Simulation summary

Within DFT-PBEsol, tetragonal AlSc2N3 (I4/mmm) is found to have a volume of 10.4 Å³ per atom.
rhombohedral GaBP2 (R3m) (+1% isotropic strain within the (0001) plane) was studied in PBE+D3(BJ), where its volume equals 15.9 Å³ per atom.
Within DFT-PBE, trigonal Al3P2N (P3m1) is found to have a volume of 17.4 Å³ per atom.
tetragonal ScGa2N3 (I-4m2) was studied in DFT-PBEsol, where its volume equals 12.3 Å³ per atom.
Within DFT-PBE, orthorhombic InI (Cmcm) is found to have a volume of 38.2 Å³ per atom. Experiment gives it a volume of 37.20 Å³/atom (diffraction).
tetragonal ordered CaSe0.5S0.5 (P4/mmm) was studied in DFT (LDA), where its volume equals 22.9 Å³ per atom.
hcp Cd (pressurized to 1 GPa) was studied in DFT-r2SCAN, where its volume equals 21.6 Å³ per atom. In experiments on Cd (P63/mmc) at ambient pressure, the volume is 21.59 Å³/atom (diffraction).
tetragonal IrLaSi3 (I4mm) (+2% isotropic strain within the (001) plane) was studied in DFT-PBE, where its volume equals 18.7 Å³ per atom. Experimentally, unstrained IrLaSi3 (I4mm) has a volume of 18.04 Å³/atom (diffraction).